Calculated properties

Calculations on Rb2AgTlF6 (space group No. 12) (+2% [100] uniaxial strain, lateral dimensions fixed) with r2SCAN yield an energy relative to the unstrained cell of 0.847 meV/atom and a uniaxial stress, positive in tension of 1.209 GPa.
Calculations on VFe4AlSi2 (space group No. 160) (uniaxial strain ε = -0.8% along [0001]) with PBEsol yield a volume of 10.7 Å³ per atom.
Calculations on MgAgAlSe3 (space group No. 8) with PBEsol yield a transverse speed of sound in a polycrystal of 1.861 km/s and an elastic Debye temperature of 214.2 K.
With r2SCAN, we obtain for Hf2Pt3Cu3 (space group No. 47) (P = 4.5 GPa) a lattice constant a of 3.936 Å, a lattice constant b of 3.981 Å, a lattice constant c of 7.604 Å, a density of 15.79 g/cm³, a mean distance to the nearest neighbour of 2.730 Å and a shortest distance from Pt to its first shell of neighbours of 2.730 Å.
With OFR2, we obtain for NbMoGa6 (space group No. 123) a calculated band gap of 0.00 eV.
With r2SCAN, we obtain for VCoGe (space group P4/nmm) a calculated band gap of 0.00 eV.
With MS-B86bl, we obtain for CrRh5 (space group P4/mmm) (-1.2% uniaxial strain along [100]) a volume of 13.2 Å³ per atom.
With EAM (force field), we obtain for Co3Fe (space group No. 194) a shear modulus (Hill average) of 52.63 GPa, a Young's modulus (Hill average) of 143.2 GPa, an elastic constant C11 of 230.4 GPa, an elastic constant C12 of 161.3 GPa, an elastic constant C13 of 107.0 GPa and an elastic constant C33 of 334.2 GPa.
With HSE06@PBE, we obtain for HZn2PS5 (space group P-1) a calculated smallest direct gap of 3.375 eV.
Calculations on K4Li2AlGaP4 (space group No. 23) (P = 8 GPa) with PBEsol yield a hole mass (harmonic mean over directions) of 0.793 m_e.
With PBEsol, we obtain for SnSi2 (space group No. 6) a calculated band gap of 0.16 eV.
With r2SCAN, we obtain for CsMnVF6 (space group No. 149) a magnetic moment of 0.78 μB per atom.
Calculations on CuGaSiSe4 (space group No. 39) with PET-OMat-S (machine-learned potential) yield a bulk modulus of 35 GPa.
Calculations on V2O (space group No. 164) with r2SCAN yield a density of 6.249 g/cm³, a mean distance to the nearest neighbour of 2.077 Å, a lattice constant a of 2.678 Å, a lattice constant c of 5.043 Å and a mean distance from the V site to its 3 nearest neighbours of 2.077 Å.
Calculations on Mn3Al2Si (space group Cmmm) with rVV10 yield a formation energy of -0.26 eV per atom.
Calculations on SnReS4 (space group No. 12) (P = 4 GPa) with LDA yield a density of states within about 0.2 eV of the Fermi level of 0.613 states/eV per atom and a largest spin moment on one atom of 0.000 μB.
With HSE12, we obtain for Ba2CaSb2 (space group No. 164) a calculated band gap of 0.93 eV.
Calculations on C6H7NO3 (space group No. 11) with HLE17 (remark: doubtful) yield a hole mass (harmonic mean over directions) of 3.301 m_e.
Calculations on LaMgAl4 (space group No. 216) with PBEsol (remark: without LO-TO splitting) yield a highest zone-center phonon of 364 cm⁻¹.
Calculations on CsNaTeSe (space group No. 156) with MS1 yield a formation energy of -0.91 eV per atom.
Calculations on BaScPd2Sb2 (space group No. 164) with r2SCAN yield a formation energy of -1.09 eV per atom.
With SOGGA11, we obtain for SnGe6Se3S2Te2 (space group Imm2) (remark: doubtful: it relaxed to a cell whose proportions differ from the given one's by over 8%) a volume of 22.0 Å³ per atom.
With r2SCAN, we obtain for Ru3Pd3Al5Sn (space group No. 35) a formation energy of -0.76 eV per atom.
Calculations on fct CoPt (+3.38% shear, axes [100] and [001]) with SOGGA yield a magnetic moment of 1.08 μB per atom. As measured, unstrained CoPt (P4/mmm) has a net moment of 1.2 μB/atom.